Simulation summary

* AgAuCu2Sn8 (I4/mmm): GGA-PBEsol V/N 23.3 Å3/atom
* MoFeIr2 (I-4m2): HSE ΔH_f 0.26 eV atom⁻¹
* La3In2Ga (P-3m1), -0.75% [11-20] uniaxial strain: mBEEF density of states N(E) averaged over approximately E_F ± 0.2 eV 0.570 states/eV per atom
* InGaSTe (P-3m1), -1.5% biaxial strain in the (0001) plane, other dimensions held: DFT-LDA E(ε) − E(0) 3.749 meV atom⁻¹, mean in-plane stress σ_∥ (positive = tensile) -1.553 GPa
* YNiSb (F-43m): GGA-PBEsol V/N 20.5 Å3/atom; vs measured: volume 20.96 Å³/atom (diffraction)
* NbAsP (C2/m), +2.4% shear strain between [001] and [010]: SevenNet-0 (machine-learned potential) (remark: without LO-TO splitting) highest optical phonon frequency at Γ 287 cm⁻¹
* CsBeCl3 (Cmc21): PBEsol+D3(BJ) (remark: doubtful: it includes the strain energy of another functional's geometry) ΔH_f -1.86 eV atom⁻¹
* Hf3ZrS8 (P2/m): GGA-PBEsol ΔH_f -1.49 eV atom⁻¹
* Hf2NiAl (Pmm2): HSE wavenumber of the lowest-lying optical phonon at the Brillouin zone centre (negative if imaginary) 53.10 cm⁻¹
* Y2GeO5 (Cmc21): MACE-MPA-0 (machine-learned potential) bulk modulus K 77 GPa
* Co2Ge2Si (P-3m1): MS2 V/N 12.8 Å3/atom
* CuPtF6 (R-3): MS1 total magnetic moment per atom 0.12 μB per atom